First-principles data

tetragonal Y-Pd-Cu compound Y3Pd2Cu in P4/mmm / r2SCAN+SOC / density of states within about 0.2 eV of the Fermi level 0.569 states/eV per atom
tetragonal calcium yttrium sulfide CaYS2 in P4/mmm / LDA / density of states within about 0.2 eV of the Fermi level 0.279 states/eV per atom / mean Fermi velocity 8.083 10⁵ m/s
tetragonal Ba-Zn-Ga-Al compound BaZnGa2Al in I-4m2 / optPBE-vdW / density of states within about 0.2 eV of the Fermi level 0.362 states/eV per atom
tetragonal Pd-Ni-Sn compound PdNiSn4 in P4/mmm, at the lattice parameters of PdAuSn4 / HSE / density of states within about 0.2 eV of the Fermi level 0.375 states/eV per atom
orthorhombic Sr-Ca-Pt-Ga compound SrCaPt2Ga in Imm2, -0.5% (010) biaxial strain / LDA / density of states within about 0.2 eV of the Fermi level 0.401 states/eV per atom
tetragonal Zr-Ir-Pd compound ZrIr2Pd in P4/mmm, at the lattice parameters of ZrIr2Ni / HSE / density of states within about 0.2 eV of the Fermi level 0.398 states/eV per atom / mean Fermi velocity 6.780 10⁵ m/s
NiPd2Zn in Fm-3m, on the lattice of NiAu2Zn / optB88-vdW / density of states within about 0.2 eV of the Fermi level 1.218 states/eV per atom / mean Fermi velocity 1.703 10⁵ m/s / spin polarisation near the Fermi level -73.76 % / largest spin moment on one atom 0.587 μB
cubic Cu-Sn compound CuSn2 in Fm-3m, at the lattice parameters of PdSn2 / rSCAN (remark: doubtful) / density of states within about 0.2 eV of the Fermi level 0.488 states/eV per atom / mean Fermi velocity 11.05 10⁵ m/s
tetrataenite (NiFe), (110) in-plane biaxial strain of +1.5%, no out-of-plane cell relaxation / vdW-DF2 / density of states within about 0.2 eV of the Fermi level 0.721 states/eV per atom / mean Fermi velocity 4.138 10⁵ m/s / spin polarisation near the Fermi level -53.04 % / largest spin moment on one atom 2.680 μB / energy relative to the unstrained cell 5.296 meV/atom / mean in-plane stress, positive in tension 4.627 GPa [measured: unstrained NiFe (alloy, Fm-3m): ordered moment 2.6 μB (for Fe, neutron diffuse scattering)]
tetragonal Ca-Mg-Au compound CaMg3Au4 in P4/mmm / HISS+SOC / density of states within about 0.2 eV of the Fermi level 0.247 states/eV per atom
rhombohedral hafnium tin nitride Hf2SnN in R-3m, at the lattice parameters of Ti2SnN / HSE / density of states within about 0.2 eV of the Fermi level 0.321 states/eV per atom / mean Fermi velocity 7.850 10⁵ m/s
trigonal AsP in P-3m1, 2 GPa / r2SCAN+D4 / density of states within about 0.2 eV of the Fermi level 0.147 states/eV per atom
rhombohedral tin titanium telluride Sn2TiTe6 in R-3 / mBEEF / density of states within about 0.2 eV of the Fermi level 0.700 states/eV per atom
tetragonal barium gold indium germanide BaAuInGe2 in I-4m2, at the lattice parameters of BaAuAgGe2 / SCAN+rVV10 / density of states within about 0.2 eV of the Fermi level 0.215 states/eV per atom
tetragonal strontium rhodium aluminum silicide SrRhAl4Si2 in P4/mmm / r²SCAN / density of states within about 0.2 eV of the Fermi level 0.210 states/eV per atom / shear modulus (Hill average) 60.30 GPa / Young's modulus (Hill average) 149.5 GPa / elastic constant C11 173.5 GPa / elastic constant C12 51.38 GPa / elastic constant C13 61.66 GPa
rhombohedral niobium tungsten carbide Nb2WC2 in R3m / HSE / density of states within about 0.2 eV of the Fermi level 0.427 states/eV per atom